Simulation summary

cubic K$_2$SiF$_6$ in Fm$\bar{3}$m, uniaxial strain ε = -1.6% along [001] | PBE+D3 (remark: doubtful) | hole mass (harmonic mean over directions): 5.374 m_e
ZrNbFe2 in Amm2 | PET-OMat-S (machine-learned potential) (remark: doubtful: it relaxed to a cell whose proportions differ from the given one's by over 8%) | volume: 15.5 Å³/atom
ordered Hf$_{0.5}$Ti$_{0.5}$O$_2$ in C2/m, uniaxial strain ε = +1.5% along [010] | PET-OMAD-S (machine-learned potential) | energy relative to the unstrained cell: 2.131 meV/atom | uniaxial stress, positive in tension: 3.576 GPa
A7 Sb | r²SCAN (remark: doubtful) | density of states within about 0.4 eV of the Fermi level: 0.134 states/eV per atom
PbZnS2 in P63mc, on the lattice of PbZnSe2 | rVV10 | mean distance to the nearest neighbour: 2.567 Å | mean distance from the S site to its first shell of neighbours: 2.484 Å
TaP in P$\bar{6}$m2 | PET-MAD-S 1.6 (machine-learned potential) | formation energy: -1.01 eV/atom
K$_2$PbSnO$_3$ in C2 | GGA-PBEsol | mean electron effective mass: 0.53 m_e
Au$_4$BN$_2$Cl in P4/mmm | GGA-PBEsol | density of states within about 0.2 eV of the Fermi level: 0.188 states/eV per atom
AgCuAl$_2$ in Imm2 | PET-OMat-S (machine-learned potential) | lowest optical phonon at the zone centre (negative if imaginary): 89.92 cm⁻¹
TiNiAl$_4$ in Amm2, +3% [100]/[001] shear strain | GGA-PBEsol | mean distance to the nearest neighbour: 2.564 Å | shortest distance from Ti to its first shell of neighbours: 2.668 Å | longest distance from Ti to its first shell of neighbours: 2.955 Å
pyrite-type CdSe2 in Pa-3, -1% biaxial strain in the (001) plane | GGA-PBE | mean electron effective mass: 0.42 m_e
ThPt$_2$Ge$_2$ in I4/mmm | PBEsol+SOC | density of states within about 0.2 eV of the Fermi level: 0.489 states/eV per atom
VNbC2 in P-6m2 | PET-OMat-S (machine-learned potential) | volume: 10.2 Å³/atom
W$_4$HfSi$_7$ in Amm2, under an applied pressure of 4 GPa | PET-MAD-S 1.6 (machine-learned potential) | volume: 14.1 Å³/atom
Al3Nb3N8 in Pm | GGA-PBE | theoretical smallest direct gap: 1.048 eV
InGaNSb in Cm | r²SCAN (remark: doubtful) | density of states within about 0.2 eV of the Fermi level: 0.236 states/eV per atom
InNbO$_4$ in Cmmm | GGA-PBE | volume: 12.9 Å³/atom; vs experiment: InNbO4 (P2/c): volume 11.96 Å³/atom (diffraction)
Sn$_2$ZrTiO$_6$ in P4mm | LAK | volume: 14.3 Å³/atom
Ba3ZrSn2O9 in P-3m1 | SevenNet-0+D3(BJ) (machine-learned potential) | bulk modulus: 148 GPa
delafossite CuInO$_2$ in R$\bar{3}$m, under biaxial strain of -2% in the (0001) plane | PET-OMat-S+D3(BJ) (machine-learned potential) | energy relative to the unstrained cell: 6.365 meV/atom | mean in-plane stress, positive in tension: -3.697 GPa
pyrite-type ZnSe$_2$ in Pa$\bar{3}$ | GGA-PBEsol | density: 6.125 g/cm³ | mean distance to the nearest neighbour: 2.457 Å | lattice constant a: 6.233 Å | mean distance from the Zn site to its 6 nearest neighbours: 2.617 Å; vs experiment: a = 6.293 Å
RbKSn2O3 in R-3m, +0.5% biaxial strain in the (0001) plane | GGA-PBE | energy relative to the unstrained cell: 0.339 meV/atom | mean in-plane stress, positive in tension: 0.448 GPa
YSc$_2$Al$_2$N$_5$ in R3m, R3m atomic arrangement with 20% mixed pairs | GGA-PBEsol | lattice constant a: 3.114 Å | lattice constant c: 38.05 Å | density: 4.722 g/cm³ | mean distance to the nearest neighbour: 2.178 Å
NaHgAsS$_3$ in Cc | GGA-PBE | volume: 24.9 Å³/atom
vacancy-ordered double perovskite Cs$_2$SnCl$_6$, uniaxial strain ε = +2.4% along [001] | LDA | theoretical band gap: 2.17 eV; vs experiment: unstrained Cs2SnCl6 (Fm-3m): optical gap 4.89 eV (powder, diffuse reflectance)
rock-salt HfC in Fm$\bar{3}$m, uniaxial strain ε = +2% along [001] | PET-MAD-S 1.6 (machine-learned potential) | energy relative to the unstrained cell: 6.921 meV/atom | uniaxial stress, positive in tension: 8.532 GPa
KLaZr$_2$O$_6$ in I$\bar{4}$2m, under an applied pressure of 4.5 GPa | LDA | lattice constant a: 5.605 Å | lattice constant c: 8.284 Å | density: 5.825 g/cm³ | mean distance to the nearest neighbour: 2.156 Å | shortest distance from La to its first shell of neighbours: 2.386 Å | longest distance from La to its first shell of neighbours: 2.386 Å
Mg$_6$SSe$_5$ in R3 | PBE0 | theoretical smallest direct gap: 4.435 eV
B1 InN | AM05 | bulk modulus: 178 GPa; vs experiment: bulk modulus 163 GPa (rock-salt, high-pressure phase, zero-pressure value, energy-dispersive XRD)
BaCo2Bi2O in P4/mmm | GGA-PBE | volume: 22.6 Å³/atom
TiNbO$_4$ in I$\bar{4}$m2, under an applied pressure of 5 GPa | GGA-PBEsol | density of states at the Fermi level: 0.656 states/eV per atom
WMo3S2Se6 in Cm, -4.5% biaxial strain in the (100) plane, other dimensions held | GFN1-xTB (tight binding) (remark: doubtful: it relaxed to a cell whose proportions differ from the given one's by over 8%) | mean electron effective mass: 0.60 m_e